Calculated properties

When Rh5Sn (Cmmm) is calculated with N12, the calculated electronic band gap is 0.0 eV. When AuAsO4 (C2/c) is calculated with DFT-r2SCAN, the calculated electronic band gap is 2.3 eV. When Fe5Si (P4/mmm) is calculated with HSEsol, the calculated electronic band gap is 0.0 eV. We ran DFT-HSE06 on a (11-20) film of Rh2CoAl (about 8 Å thick, with Ni for the outermost Al) and found that its calculated electronic band gap is 0.0 eV. We ran HSE12 on Cr3Rh4(001) surface (C2/m) (11.6 Å film) and found that its calculated electronic band gap is 0.0 eV. When hexagonal zirconium monoxide(10-11) surface (P-62m) (5.2 Å film) is calculated with DFT-HSE06, the calculated electronic band gap is 0.0 eV. When Ba2AuO4(001) surface (I4/mmm) (6.4 Å film) is calculated with DFT-r2SCAN, the calculated electronic band gap is 0.0 eV. We ran DFT-r2SCAN on a (001) film of Ba4PbAt4 (about 11 Å thick (on the ordered crystal's own axes), with Cl for the outermost At) and found that its calculated electronic band gap is 0.8 eV. We ran DFT-HSE06 on RhCo8(100) surface (I4/mmm) (3.7 Å film) and found that its calculated electronic band gap is 0.0 eV. We ran DFT-PBEsol on CuPt-ordered GaP0.5As0.5(11-20) surface (R3m) (5.9 Å film) and found that its calculated electronic band gap is 0.2 eV. As measured, bulk GaP0.5As0.5 (alloy, F-43m) has a band gap of 2.0 eV (300 K). We ran r2SCAN+SOC on Pd3S2 (R32) and found that its calculated electronic band gap is 0.0 eV. We ran HSE12 on TaGe(001) surface (P213) (7.6 Å film) and found that its calculated electronic band gap is 0.0 eV.